Computed values

LaAg3Zn2 (P6/mmm), neutral Ag vacancy, 36-atom cell; optPBE-vdW; density of states within about 0.4 eV of the Fermi level 0.583 states/eV per atom
NaNiO2 (P21/c); r2SCAN meta-GGA; volume 9.8 Å³/atom; vs experimental value: NaNiO2 (C2/m): volume = 9.98 Å³/atom (diffraction)
monoclinic GaIr4Y4 (C2/m), neutral antisite Ga on the Ir sublattice (9-fold site), vs. pure elements, 27 atoms/cell; r2SCAN meta-GGA; formation energy 0.28 eV
tetragonal SnGaMg5 (P4/mmm), neutral antisite Ga on the Sn sublattice, 28 atoms per supercell; rMS-RPBEl; density of states within about 0.4 eV of the Fermi level 0.308 states/eV per atom
RuCoNiAl, (100) film, about 7 Å thick, with Ti for the outermost Al; DFT (PBEsol); work function 4.59 eV
rhombohedral LuFrS2 (R-3m); DFT (PBEsol); volume 27.4 Å³/atom
orthorhombic CuIrLaCa (Amm2), (110) slab, 8.6 Å thick; r²SCAN+SOC; density of states within about 0.2 eV of the Fermi level 0.526 states/eV per atom
SbBO3, Zn substituting for Sb in a sheet, 1 in 6; r2SCAN meta-GGA (remark: doubtful); electron affinity 6.07 eV